| Formula | Space group | Case | Theory | Remark | Result | lab value |
|---|---|---|---|---|---|---|
| B2BaGa2O7 | Cmcm | - | HSE06 with spin-orbit coupling where it matters, over all directions | - | conduction-band effective mass 0.44 m_e | - |
| O5PbTi2 | Pmmn | - | r2SCAN+rVV10 | - | average volume per atom 12.8 Å³/atom | - |
| Hf3MgN4 | Pm-3m | H_i | DFT (r2SCAN) | - | H binding energy (one added atom) -1.70 eV; change in cell volume induced by one extra hydrogen atom 3.4 Å3; change in total magnetic moment of the cell on adding one H atom 0.00 Bohr magnetons | - |
| BCo32Ge8Si24 | Cm | NM calculation | DFT (r2SCAN) | - | theoretical density 6.91 g cm⁻³; cohesive energy 4.90 eV per atom; electronic DOS g(EF) 0.465 per eV per atom | - |
| Mg2N2Sr | P-3m1 | - | DFT (r2SCAN) | - | splitting between the lowest and next conduction bands at the conduction band minimum 2.22 eV; smallest energy separation to the next band among states near the valence band maximum 0.00 eV; hole effective mass in the lightest direction 1.25 m_e; hole effective mass in the heaviest direction 1.35 m_e; energy separation between the VBM and the opposite-spin valence band edge 0.00 eV; vertical energy spacing from the valence band edge to the next band below 0.01 eV | - |
| LiSe3Sn2(101) surface | Immm | - | r2SCAN+rVV10 | - | electron work function 4.74 eV | - |
| scheelite-type hafnium germanate(001) surface | - | - | band alignment (HSE06, as a correction to r2SCAN) | - | ΔEc vs cubic SiC (HSE06) 1.73 eV; HSE06 valence band offset (hole barrier) from cubic SiC 2.28 eV; HSE06 barrier height min(Φe, Φh) from SiC (cubic) for the most stable surface orientation 1.73 eV | - |
| Eu2Si | Pnma | - | DFT (r2SCAN) | - | average volume per atom 28.9 Å³/atom | volume = 30.87 Å³/atom (diffraction) |
| bismuth oxyselenide | I4/mmm | - | DFT (r2SCAN) | - | calculated energy gap 0.84 eV | - |
| Ra11Sb10 | Immm | - | r2SCAN+rVV10 | - | theoretical density 6.90 g cm⁻³; energy relative to the most stable decomposition products 3 meV/atom; cohesive energy 3.33 eV per atom | - |
| F30O6Te7 | R-3 | Mn_Te | the study of a defect (r2SCAN+rVV10, against HSE06's band edges) | - | defect formation enthalpy at mid-gap EF under the growth conditions most favourable to the defect 3.81 eV | - |
| PbS4Tl2Zr | C2/c | - | DFT (r2SCAN) | - | E_f -1.06 eV per atom | - |
| Al31Li(110) surface | Pm-3m | - | DFT (r2SCAN) | - | γ_surf 1.06 J/m^2 | - |
| BiInO2 | P63/mmc | - | DFT (r2SCAN) | - | average volume per atom 16.8 Å³/atom | - |
| Sc3TiO6 | P21/m | - | DFT (r2SCAN) | with most of the surface rearranged | equilibrium crystal shape (ECS) elongation 1.27; particle flatness (Wulff model) 1.123; fractional area of the dominant set of symmetry-equivalent faces on the Wulff polyhedron 33 %; weighted surface energy of the Wulff shape 1.10 J/m^2; energy of formation for a particle 5 nanometres in size -3.467 eV per atom | - |
| AsGePZn | I212121 | - | r2SCAN+rVV10 | - | E_f -0.24 eV per atom | - |
| Bi2GaSe4 | R-3m | - | r2SCAN+rVV10 | - | theoretical density 7.21 g cm⁻³; energy relative to the most stable decomposition products 144 meV/atom; cohesive energy 3.08 eV per atom; electronic DOS g(EF) 0.40 per eV per atom | - |
| Nb4TaW4 | I4/mmm | - | DFT (r2SCAN) | - | compression modulus 233 GPa | - |
| Bi4GeTe7 | P-3m1 | - | r2SCAN+D4 | - | total magnetic moment per atom 0.00 μB per atom | - |
| Ba15Cu8NaO24 | C2 | - | r2SCAN+U | - | maximum local magnetic moment 0.50 Bohr magnetons; magnetisation μ0M 0.00 T | - |
| Lu16O64TaV15 | I-4m2 | - | DFT (r2SCAN) | - | average volume per atom 12.8 Å³/atom | - |
| GaLa2Ni | P21/m | - | revTPSS | - | E_f -0.40 eV per atom | - |
| Ta2Pt3Se8 | Pbam | - | r2SCAN+rVV10 | - | theoretical density 9.01 g cm⁻³; energy relative to the most stable decomposition products -41 meV/atom; cohesive energy 5.07 eV per atom | - |
| C-type dysprosia | - | - | DFT (r2SCAN) | - | shear modulus 68 GPa; Young's modulus (Y) 177 GPa | shear modulus = 64.4 GPa (Mn2O3 type, polycrystal, 298 K, resonance), Young's modulus = 160 GPa (ceramic) |